With r²SCANh, we obtain for CaGeO5Zr (space group No. 2) a calculated largest energy gap near the Fermi level of 5.492 eV and a calculated HOMO-LUMO gap of 5.492 eV.
Calculations on Rb2ZrClBr5 (space group I4mm) with r²SCAN-L yield a calculated largest energy gap near the Fermi level of 2.851 eV and a calculated HOMO-LUMO gap of 2.851 eV.
With MS-PBEl, we obtain for sulfur on the selenium site (5-fold site) in La4MnOSe6 (space group No. 186) (substitution level 1/12) a calculated largest energy gap near the Fermi level of 1.418 eV and a calculated HOMO-LUMO gap of 1.418 eV.
With DD-RSH-CAM, we obtain for tellurium on the zinc site in O4SiZn2 phase II (substitution level 1/8) (remark: doubtful) a calculated largest energy gap near the Fermi level of 4.127 eV. In the lab, undoped O4SiZn2 (willemite, R-3) shows a band gap of 5.4 eV.
With optB88-vdW, we obtain for a neutral O vacancy (site 1 of 3) in Mg4Zn3O7 (space group R3) (28-atom cell) a calculated largest energy gap near the Fermi level of 2.550 eV and a calculated HOMO-LUMO gap of 2.550 eV.
With HSE06, we obtain for lead on the lithium site (site 2 of 5) in Li4O5Te (space group No. 2) (substitution level 1/16) a calculated largest energy gap near the Fermi level of 3.153 eV and a calculated HOMO-LUMO gap of 0.000 eV.
With GGA-PBEsol, we obtain for a substitutional lead dopant in Si (substitution level 1/54) a calculated largest energy gap near the Fermi level of 0.380 eV and a calculated HOMO-LUMO gap of 0.380 eV. As measured, undoped Si (diamond cubic, Fd-3m) has a band gap of 1.12 eV (300 K, absorptance spectroscopy with Tauc analysis).
Calculations on F substituting for Cl in RbRuCl6 (space group R-3m) (1 in 24) with GGA-PBEsol yield a calculated largest energy gap near the Fermi level of 0.498 eV and a calculated HOMO-LUMO gap of 0.498 eV.
Calculations on oxygen on the fluorine site (site 2 of 6) in a sheet of Bi2F12Zn (O doping level: 2.78%) with HSE06 (remark: doubtful: the result may have an error that comes from the set-up or the analysis) yield a calculated largest energy gap near the Fermi level of 3.883 eV.
Calculations on GaAl3B2As6 (space group P3m1) with HSE06 yield a calculated largest energy gap near the Fermi level of 0.962 eV and a calculated HOMO-LUMO gap of 0.962 eV.
With HSE06, we obtain for strontium on the barium site in BaO8V3 (space group No. 11) (substitution level 1/4) (remark: doubtful) a calculated largest energy gap near the Fermi level of 2.783 eV.
Calculations on I4K2Te (space group No. 139) with HSE06 yield a calculated largest energy gap near the Fermi level of 2.402 eV and a calculated HOMO-LUMO gap of 2.402 eV.
Calculations on neutral interstitial bromine in Br2Sn (space group No. 62) (24-atom host supercell) with rev-vdW-DF2 yield a calculated largest energy gap near the Fermi level of 1.997 eV and a calculated HOMO-LUMO gap of 0.000 eV. In the lab, undoped Br2Sn (Pnma) shows a band gap of 3.5 eV (single crystal, 300 K, optical absorption).
With GGA-PBEsol, we obtain for In substituting for Ca in CaAgRhH6 (space group F-43m) (1 in 8) a calculated largest energy gap near the Fermi level of 1.907 eV and a calculated HOMO-LUMO gap of 0.000 eV.
With HSE06, we obtain for cadmium on the aluminum site in AlCu2GaSe4 (space group No. 121) (substitution level 1/5) a calculated largest energy gap near the Fermi level of 1.346 eV and a calculated HOMO-LUMO gap of 0.000 eV. Experimentally, undoped CuAl0.5Ga0.5Se2 (alloy) has a band gap of 2.21 eV (single crystal, 10 K, from A exciton series, wavelength-modulated reflectivity).
Calculations on ruthenium on the silicon site in β-O7Si2Y2 (space group No. 12) (substitution level 1/6) with GW (G0W0 from r²SCAN) yield a calculated largest energy gap near the Fermi level of 3.644 eV and a calculated HOMO-LUMO gap of 3.644 eV.
With r²SCAN+D3(BJ)-ATM, we obtain for selenium on the oxygen site (4-fold site) in tetragonal O3SrTi (substitution level 1/24) a calculated largest energy gap near the Fermi level of 1.918 eV and a calculated HOMO-LUMO gap of 1.918 eV. When undoped O3SrTi (perovskite, I4/mcm) is measured, the band gap is 3.22 eV (single crystal, 8 K, photoluminescence).
Calculations on Ga3K (space group No. 22) with rev-vdW-DF2 yield a calculated largest energy gap near the Fermi level of 0.294 eV and a calculated HOMO-LUMO gap of 0.294 eV.
Calculations on a neutral Sb vacancy in Al8P3As4Sb (space group Pm) (64-atom cell) with DSH (remark: doubtful) yield a calculated largest energy gap near the Fermi level of 0.829 eV.
Calculations on t-O2Zr with evGW0@r²SCAN yield a calculated largest energy gap near the Fermi level of 5.874 eV and a calculated HOMO-LUMO gap of 5.874 eV. In the lab, it shows a band gap of 5.8 eV (tetragonal).
Calculations on CrO5PZn (space group No. 2) with HSE06 yield a calculated largest energy gap near the Fermi level of 4.181 eV, a calculated HOMO-LUMO gap of 4.181 eV and a maximum local spin moment of 2.524 Bohr magnetons.
With PBE0, we obtain for sulfur on the bromine site (next to 1 Pd) in Br6Cs2HgPd (space group No. 139) (substitution level 1/24) a calculated largest energy gap near the Fermi level of 2.506 eV, a calculated HOMO-LUMO gap of 2.506 eV, a total spin magnetic moment of the cell of 1 Bohr magnetons and a maximum local spin moment of 0.561 Bohr magnetons.
Calculations on CGe2Si9 (space group No. 8) with GGA-PBEsol yield a calculated largest energy gap near the Fermi level of 0.267 eV and a calculated HOMO-LUMO gap of 0.267 eV.
Calculations on neutral interstitial oxygen in Cl2Cu3H6NiO6 (space group No. 166) (36-atom host supercell) with rMS-RPBEl yield a calculated largest energy gap near the Fermi level of 0.427 eV and a calculated HOMO-LUMO gap of 0.427 eV.
With HSE06, we obtain for a neutral S interstitial in MgHgS2 (space group R-3m) (28-atom cell) a calculated largest energy gap near the Fermi level of 2.081 eV and a calculated HOMO-LUMO gap of 2.081 eV.
With SCAN, we obtain for tin on the antimony site in BeHSbSr (space group No. 156) (substitution level 1/9) a calculated largest energy gap near the Fermi level of 1.143 eV and a calculated HOMO-LUMO gap of 0.000 eV.
Calculations on a neutral rubidium vacancy (6-fold site) in IrO4Rb4 (space group No. 12) (36-atom host supercell) with r²SCAN0 yield a calculated largest energy gap near the Fermi level of 1.915 eV, a total spin magnetic moment of the cell of 11 Bohr magnetons and a maximum local spin moment of 1.478 Bohr magnetons.
With r²SCAN+D3(BJ)-ATM, we obtain for Cu2S3Si (space group No. 43) a calculated largest energy gap near the Fermi level of 1.317 eV and a calculated HOMO-LUMO gap of 1.317 eV. In the lab, Cu2S3Si (phase not stated) shows a band gap of 2.56 eV.
With GGA-PBEsol, we obtain for C substituting for N in KTaN2 (space group I-42d) (1 in 16) a calculated largest energy gap near the Fermi level of 1.981 eV and a calculated HOMO-LUMO gap of 0.000 eV. In experiments on undoped KTaN2 (Pbca), the band gap is 2.5 eV (powder, diffuse reflectance).
Calculations on Re substituting for Ta in SrTa2O6 (space group Pnma) (1 in 8) with DSH (remark: doubtful) yield a calculated largest energy gap near the Fermi level of 2.718 eV. Experimentally, undoped SrTa2O6 (orthorhombic, Pnma) has a band gap of 4.4 eV.
With vdW-DF, we obtain for silicon on the tungsten site in huanzalaite (MgO4W) (substitution level 1/4) a calculated largest energy gap near the Fermi level of 2.542 eV and a calculated HOMO-LUMO gap of 0.410 eV. Measurements on undoped MgO4W (wolframite, monoclinic, P2/c) find a band gap of 4.06 eV.
With r²SCAN0, we obtain for Ca2O3V (space group No. 71) a calculated largest energy gap near the Fermi level of 4.848 eV, a calculated HOMO-LUMO gap of 4.848 eV and a maximum local spin moment of 2.447 Bohr magnetons.